Computed values

| Crystal | Space group | Method | Result | experiment |
|---|---|---|---|---|
| demicheleite-(I) (bismuth sulfoiodide) | - | r2SCAN+rVV10 | lattice constant a 8.578 Å; lattice constant b 4.174 Å; lattice constant c 10.357 Å | a = 8.516, b = 4.176, c = 10.264 Å (powder, 300 K, synchrotron XRD, on the paper's own axes) |
| W | Im-3m | revPBE+D3 | lattice constant a 3.149 Å | a = 3.16 Å (bcc, pyrolytic deposit) |
| antifluorite Na2Se | Fm-3m | revPBE+D3 | lattice constant a 6.679 Å | a = 6.81 Å (fluorite, X-ray diffraction) |
| BaSm2ZnO5 | Pnma | PBE0 | lattice constant a 12.548 Å; lattice constant b 5.798 Å; lattice constant c 7.216 Å | a = 7.204, b = 12.588, c = 5.812 Å (orthorhombic green phase (BaY2CuO5 type), (Pbnm setting, x-ray powder Rietveld refinement, on the paper's own axes) |
| dicobalt boride (Co2B) | I4/mcm | vdW-DF2 | lattice constant a 5.021 Å; lattice constant c 4.387 Å | a = 5.01, c = 4.21 Å (CuAl2 type (C16)) |
| sodium lutetium sulfide (NaLuS2) | R-3m | PBE0 | lattice constant a 3.898 Å; lattice constant c 19.891 Å | a = 3.891 Å (X-ray diffraction) |
| orthorhombic Ag8SiS6 | - | PBE0 | lattice constant a 15.148 Å; lattice constant b 7.535 Å; lattice constant c 10.645 Å | a = 15.024, b = 7.428, c = 10.533 Å (diffraction, on the paper's own axes) |
| AlTi4N3 MAX phase | - | revPBE | lattice constant a 3.007 Å; lattice constant c 23.588 Å | a = 2.99, c = 23.37 Å |
| Cu3CdTi4O12 | Im-3 | r2SCAN+U | lattice constant a 7.397 Å | a = 7.39 Å (diffraction) |
| spinel iron chromium sulfide | Fd-3m | B3LYP | lattice constant a 10.170 Å | a = 9.98 Å (cubic spinel, 15 K, neutron powder diffraction) |
| ZrSe3 | P21/m | revPBE+D3 | lattice constant a 5.296 Å; lattice constant b 3.690 Å; lattice constant c 9.171 Å; cell angle β 97.35 degrees | a = 5.415, b = 3.753, c = 9.473 Å (295 K, powder X-ray diffraction, on the paper's own axes) |
| alpha-Ta2C | P-3m1 | HSEsol | lattice constant a 3.089 Å; lattice constant c 4.906 Å | a = 3.104, c = 4.941 Å (Mo2C type, pseudohexagonal) |